Calculated properties

* gallium(III) oxide, slab cut parallel to the (0001) plane, approx. thickness 9 Å, Sc instead of the outermost Ga: GGA-PBE ionization potential 3.84 eV
* chalcopyrite zinc tin phosphide, (110) facet, 7.9 Å thick film: PBEsol+D3 ionization potential 5.17 eV [observed: ZnSnP2 (I-42d): ionisation energy = 5.2 eV]
* SiSn [Pmma, #51], (100) facet, hydrogen-terminated film, 4.1 Å thick: DFT-LDA ionization potential 5.05 eV
* wurtzite magnesium telluride, (10-10) facet, 15.8 Å thick film: GGA-PBEsol ionization potential 5.88 eV